Ti<sub>3</sub>PO<sub>2</sub> (P-3m1) / MACE-MPA-0 (machine-learned potential) (remark: doubtful: it relaxed to a cell whose proportions differ from the given one's by over 8%) / volume 11.3 Å³ per atom
MgCo<sub>2</sub>BiO<sub>6</sub> (R3), biaxially strained by -3% in the (0001) plane / DFT-r2SCAN / volume 9.8 Å³ per atom
SrAg4 (I4/mmm), -0.8% biaxial strain in the (100) plane / PET-MAD-S 1.6 (machine-learned potential) / volume 23.0 Å³ per atom
ordered Cd<sub>0.75</sub>Hg<sub>0.25</sub>Te (Fmm2), +0.75% uniaxial strain parallel to [110] / DFT-PBEsol (remark: doubtful: it relaxed to a cell whose proportions differ from the given one's by over 8%) / volume 34.4 Å³ per atom
Ca3SiO (Pnma), at 1.5 GPa / DFT-HSE06 / volume 20.5 Å³ per atom [experiment: Ca3SiO (Pnma) at ambient pressure: volume 20.98 Å³/atom (diffraction)]
Sr3PbCu2O6 (P1), Cm order / DFT-PBEsol / volume 14.3 Å³ per atom
RbGeBiI<sub>6</sub> (P312) / DFT-HSE06 / volume 48.7 Å³ per atom
In2S3 (Cc), -1.5% uniaxial strain along [010] / DFT-r2SCAN / volume 26.3 Å³ per atom [experiment: unstrained In2S3 (R-3c): volume 21.83 Å³/atom (diffraction)]
MnIr<sub>4</sub>CuCd<sub>2</sub> (P4/mmm) / DFT-r2SCAN / volume 15.2 Å³ per atom
LaPtAs (I41md) / MACE-MPA-0 (machine-learned potential) / volume 23.1 Å³ per atom
Sn2SSe (P-4m2) / DFT-PBEsol / volume 27.4 Å³ per atom
ordered Ba<sub>0.5</sub>Sr<sub>0.5</sub>ZrO<sub>3</sub> (Imm2), -2% uniaxial strain parallel to [100] / PET-MAD-S 1.6 (machine-learned potential) / volume 14.2 Å³ per atom
Ba<sub>2</sub>SnO<sub>2</sub>Te<sub>2</sub> (P2<sub>1</sub>/m) / SevenNet-0 (machine-learned potential) / volume 35.7 Å³ per atom
KGeO<sub>2</sub>H (Cmcm) / DFT-r2SCAN / volume 16.8 Å³ per atom
Cd4MgHgSe4Te2 (Pmm2), at 6 GPa / PET-OMat-S (machine-learned potential) / volume 28.3 Å³ per atom
C12H9NOS2 (P21/c), at 1 GPa / r2SCAN+D3(BJ) (remark: doubtful: the cell isn't fully relaxed) / volume 10.0 Å³ per atom [experiment: C12H9NOS2 (P21/c) at ambient pressure: volume 11.04 Å³/atom (100 K, diffraction)]
Ti<sub>3</sub>STe<sub>5</sub> (P3m1), biaxially strained by +2% in the (0001) plane / rev-vdW-DF2 / volume 25.9 Å³ per atom
C<sub>6</sub>H<sub>8</sub>O<sub>5</sub> (P2/c), at a pressure of 3 GPa / r2SCAN+D3(BJ) / volume 7.3 Å³ per atom [experiment: C6H8O5 (P2/c) at ambient pressure: volume 8.54 Å³/atom (203 K, diffraction)]
SrPr2Sc2O7 (I4/mmm) / MACE-MPA-0 (machine-learned potential) / volume 14.3 Å³ per atom
WPd7 (I4/mmm), at 1.5 GPa / DFT-r2SCAN / volume 14.9 Å³ per atom
Ba2SrRuO6 (I4/m) / DFT-r2SCAN / volume 15.6 Å³ per atom
LiRhSi<sub>2</sub>O<sub>6</sub> (R3) / SOGGA / volume 8.4 Å³ per atom
RuPdNi2B2 (Fmm2), -1.6% biaxial strain in the (010) plane / SevenNet-0 (machine-learned potential) / volume 10.3 Å³ per atom
BaAg<sub>2</sub>AlS<sub>4</sub> (I-42m) / DFT-r2SCAN / volume 22.9 Å³ per atom